First-principles data

formula & space group & case & experiment & method & result \\
\hline
magnesium zinc mercury telluride MgZn₃Hg₂Te₆ & C2, no. 5 & ε_biax = +0.8% in the (001) plane & - & optB88-vdW & theoretical smallest direct gap 0.628 eV \\
zinc selenide ZnSe & R3̄m, no. 166 & - & ZnSe (sphalerite, F-43m): band gap = 2.58 eV (at Γ); ZnSe (zincblende, F-43m): hole mass = 0.6 m_e (300 K) & HSE06+D3 & theoretical smallest direct gap 2.822 eV; hole mass (harmonic mean over directions) 0.617 m_e \\
Al₅As₃Se₃ & Pmm2, no. 25 & at a pressure of 2 GPa & - & DD-r²SCANH & theoretical smallest direct gap 2.266 eV \\
zinc aluminum selenide ZnAl₂Se₄ & R3̄m, no. 166 & - & ZnAl2Se4 (I-4): band gap = 3.52 eV (13 K, optical energy gap) & evGW@r²SCAN & theoretical smallest direct gap 2.641 eV \\
barium lead niobium oxide BaPb₂Nb₂O₈ & R3m, no. 160 & - & - & OFR2 & theoretical smallest direct gap 3.745 eV \\
Ca₃Al₃Sn₂VO₁₄ & P321, no. 150 & - & - & DD-r²SCANH & theoretical smallest direct gap 4.125 eV; median energy of the optical transitions 10.67 eV \\
LaBi₂O₄I & P4/mmm, no. 123 & - & - & MS2 & theoretical smallest direct gap 1.933 eV \\
NaSrSbCl₆ & P312, no. 149 & - & - & HSE06 & theoretical smallest direct gap 4.244 eV; hole mass (harmonic mean over directions) 1.506 m_e \\
Cd2HgZnS4 & Pm & - & - & HSE06@PBE & theoretical smallest direct gap 1.718 eV \\
InGaAl5P7 & R3m & +2% biaxial strain in the (0001) plane, other dimensions held & - & HSE06 & theoretical smallest direct gap 2.156 eV; hole mass (harmonic mean over directions) 0.394 m_e; energy relative to the unstrained cell 10.85 meV/atom; mean in-plane stress, positive in tension 3.932 GPa \\
InAl7As7P & Cm & - & - & HSE06 & theoretical smallest direct gap 2.167 eV \\
strontium hafnium platinum oxide Sr₂HfPtO₆ & C2/m, no. 12 & - & - & mBJ & theoretical smallest direct gap 2.690 eV \\
Na₂BaSrB₂O₆ & Cm, no. 8 & ε_biax = +2% in the (100) plane & - & M06 & theoretical smallest direct gap 6.044 eV \\
yttrium scandium oxide Y₃ScO₆ & R3, no. 146 & [0001] axis strained uniaxially by +1.6% & - & revM11 & theoretical smallest direct gap 11.78 eV \\
SnPtS2Se2 & Pm & on the lattice of TiPtS2Se2 & - & GW (G₀W₀@r²SCAN) & theoretical smallest direct gap 1.416 eV \\
Cd₃Be₃S₂Se₄ & P3m1, no. 156 & - & - & LDA & theoretical smallest direct gap 0.941 eV \\